Computed values

## manganese selenophosphate [C2/m], 2D sheet, 2 monolayers
LDA results
remark: not the ground state
mean density of states in a window of roughly ±0.2 eV centred on EF: 0.257 states/eV per atom
spin polarization near the Fermi level: 24.46 %
largest atomic spin magnetic moment: 4.451 μ_B

## Cr1 Cu1 F4 [Cmmm], (100) facet, 10.1 Å thick layer
PBEsol results
magnetization M: 0.6 μB/atom

## Tl2VCS [P-6m2], (11-20) surface, 3.4 Å film
LDA results
mean nearest-neighbour (NN) spacing: 2.271 Å
z_max − z_min of the slab's atomic positions: 2.002 Å
minimum interatomic distance: 1.796 Å

## zinc-blende ZnS [F-43m], (110) surface, 3.8 Å film
PBEsol results
ionization potential (IP): 6.1 eV
measured: ionisation energy 7.5 eV ((110) face, photoemission)